HSE06 run on RbNa2AgO2 (Pnnm), keeping the RbNa2AuO2 lattice (remark: without LO-TO splitting) finished: highest optical phonon frequency at Γ = 564 cm^-1
PET-OMat-S (machine-learned potential) run on RbCO3 (R-3c), biaxial ε_∥ = -1.2%, (11-20) plane (remark: doubtful: the result may have an error that comes from the set-up or the analysis; without LO-TO splitting) finished: highest optical phonon frequency at Γ = 1371 cm^-1
vdW-DF3-opt2 run on CO (P213) (remark: without LO-TO splitting) finished: highest optical phonon frequency at Γ = 2116 cm^-1; vs measured: highest zone-centre phonon = 2139 cm⁻¹ (Raman scattering)
MACE-MPA-0 (machine-learned potential) run on Ru2GeO (R3m) (remark: without LO-TO splitting) finished: highest optical phonon frequency at Γ = 276 cm^-1
r²SCAN run on In2At3 (I41/amd) (remark: without LO-TO splitting) finished: highest optical phonon frequency at Γ = 97 cm^-1
r²SCAN run on Ag5Sn (P-62m), (0001)-plane biaxial strain: +2%, cell clamped out of plane (remark: without LO-TO splitting) finished: highest optical phonon frequency at Γ = 143 cm^-1
GAM run on Ag2GeTe2S (Cmc21) (remark: without LO-TO splitting) finished: highest optical phonon frequency at Γ = 297 cm^-1
BEEF-vdW run on NaAlSe2 (P-3m1) (remark: without LO-TO splitting) finished: highest optical phonon frequency at Γ = 381 cm^-1
r²SCAN run on CaMg2Ga2N4 (Cm), keeping the CaMg2Al2N4 lattice (remark: without LO-TO splitting) finished: highest optical phonon frequency at Γ = 795 cm^-1
GGA-PBEsol run on YRh2PtB (P4/mmm) (remark: without LO-TO splitting) finished: highest optical phonon frequency at Γ = 590 cm^-1
GGA-PBEsol run on Mn3Ni2 (P4/mmm) (remark: doubtful; without LO-TO splitting) finished: highest optical phonon frequency at Γ = 270 cm^-1
r²SCAN run on Si3CGe2 (I-4m2), -2.4% [110] uniaxial strain (remark: without LO-TO splitting) finished: highest optical phonon frequency at Γ = 597 cm^-1